Calculated properties

Calculations on a H interstitial defect in Co₂ScSiC [Cmcm, no. 63] with r²SCAN yield a binding energy of a single interstitial H atom of -0.64 eV, a relaxation volume of one H interstitial of 2.3 Å³ and a change in total cell magnetisation on addition of one hydrogen atom of 0.00 μ_B.

With PBE, we obtain for Sc2Ir [I4/mmm] a magnetic moment of 0.00 μ_B/atom.

Calculations on a (01-12)-oriented MgYGeCl surface [P3m1, no. 156] with r²SCAN yield a surface energy of 0.54 J m⁻².

With r²SCAN, we obtain for Al₂YLaO₆ [Pmc2₁, no. 26] an enthalpy of formation of -3.60 eV/atom.

With r²SCAN, we obtain for Al₃ErC₃ [P6₃/mmc, no. 194] (remark: 4f levels left out) a calculated energy gap of 0.25 eV.

With r²SCAN+rVV10, we obtain for InSrS₂F [Pmmn, no. 59] an enthalpy of formation of -2.09 eV/atom.

Calculations on HgMgGeS₄ [I-4, no. 82] with r²SCAN yield a magnetic moment of 0.00 μ_B/atom.

Calculations on Pb₂K₂S₃ [I2₁3, no. 199] with r²SCAN yield a calculated minimum direct energy gap of 2.01 eV.

Calculations on CsIr2Si2 [I4/mmm] with r²SCAN, harmonic yield a min. optical phonon freq. at Γ (DFT-r2SCAN, neg. if imag.) of 59 cm⁻¹, a maximum Γ-point phonon frequency ω_max (r²SCAN, no non-analytic term correction) of 372 cm⁻¹, a lowest cell-doubling phonon frequency (r2SCAN, negative if imaginary) of 29 cm⁻¹, a softest unstable phonon frequency calculated with the r2SCAN functional (negative, or 0 if there is none) of 0 cm⁻¹, an ω_max (r2SCAN) of 425 cm⁻¹ and a mean vibrational frequency from the r²SCAN functional of 198 cm⁻¹.

With HSE06, we obtain for PtZrGe [F-43m, no. 216] a calculated energy gap of 1.59 eV.

Calculations on Hg₄Ti₂N [P-3m1, no. 164] with r²SCAN yield an enthalpy of formation of -0.60 eV/atom.

With r²SCAN, we obtain for Cu₃Se₂ [P-42₁m, no. 113] a volume per atom of 17.3 Å3/atom. When it is measured, the volume is 17.56 Å³/atom (diffraction).

With r²SCAN+rVV10, we obtain for HgLi₂O₂ [I4/mmm, no. 139] an enthalpy of formation of -1.39 eV/atom.

With r²SCAN+rVV10, we obtain for K2AgYBr6 [P21/c] a volume per atom of 31.1 Å3/atom.

Calculations on cubic strontium fluoride [Fm-3m, no. 225] with r²SCAN yield an enthalpy of formation of -4.24 eV/atom. Experimentally, it has a formation enthalpy of -289 kcal/mol (298 K).

Calculations on ThZn₂Ge₄O₁₂ [C2/m, no. 12] with r²SCAN yield a magnetic moment of 0.00 μ_B/atom.

Calculations on Ga₅Ag₅Te₆S₄ [I-42d, no. 122] with r²SCAN+rVV10 yield a density of 5.66 g/cm³ and a cohesive energy of the solid of 3.31 eV/atom.

Calculations on La3C2N2 [I4/mmm] with r²SCAN+rVV10 yield a magnetic moment of 0.00 μ_B/atom.

With r²SCAN, we obtain for calcite-type InBO3 [R-3c] a density of 5.49 g/cm³, an E_compound − E_competing phases of -90 meV per atom and a cohesive energy of the solid of 5.71 eV/atom.

Calculations on CuPtPd [I4mm, no. 107] with r²SCAN yield a density of 14.50 g/cm³, an E_compound − E_competing phases of 23 meV per atom, a cohesive energy of the solid of 4.66 eV/atom and a DOS at the Fermi level of 1.15 per eV per atom.

Calculations on Si: silicon with 2 Cu and 1 H added, in charge state −1, structure 1ca88a with our DFT code (PBEsol) yield a relative energy (starting structure = 0) of -0.31 eV.

Calculations on MoTeO₆ [R-3, no. 148] (gap: HSE06, wavelength: 589, thickness: 500) with r²SCAN+U yield a calculated Kane energy E_P of the lowest direct interband transition of 0.13 eV.

With r²SCAN+rVV10, we obtain for the (100) surface of Co(CN)3 [Fm-3m] (no spin) a surface energy of 0.80 J m⁻².

Calculations on SnGa₅Ni₄ [P3m1, no. 156] with r²SCAN yield a modulus of elasticity in shear of 70 GPa and a modulus of elasticity of 178 GPa.

With r²SCAN, we obtain for a (010)-oriented surface of hafnium disilicide (HfSi₂) [Cmmm, no. 65] a surface energy of 1.57 J m⁻².

Calculations on AlLa₂Ge [Pmmn, no. 59] with PBE yield a density of 5.58 g/cm³, a cohesive energy of the solid of 4.56 eV/atom and a DOS at the Fermi level of 0.78 per eV per atom.

Calculations on a (001)-oriented ThLaGeAs surface [P4/mmm, no. 123] with RPBE yield a nitrogen adsorption energy calculated with the RPBE functional of -0.59 eV.

Calculations on Cs2Pt2Sn [Immm] with PBE yield a density of 7.58 g/cm³, an E_compound − E_competing phases of 53 meV per atom, a cohesive energy of the solid of 3.34 eV/atom and a DOS at the Fermi level of 0.57 per eV per atom.

With VASP (PBEsol with hybrid band edges), we obtain for a crystal of GaP with magnesium doping of 10^17.7 per cm³, thermally annealed at 500 °C following 700 °C growth at anion share 0.2 under hydrogen at 10^−2 bar (remark: in holes, at the solubility limit) a log10 of the doping limit in cm⁻³ of 16.90.

Calculations on Sn₂PdRuTa₂ [P-4m2, no. 115] with r²SCAN yield a calculated energy gap of 0.56 eV.

With HSE (32% exact exchange), we obtain for Sn in Al24Ga24N48 a ΔE_mix (unstrained binary reference) of 11 meV per cation.

Calculations on Ni₂₄Si₈C [P4/mmm, no. 123] (non-spin-polarized) with r²SCAN yield a volume per atom of 10.3 Å3/atom.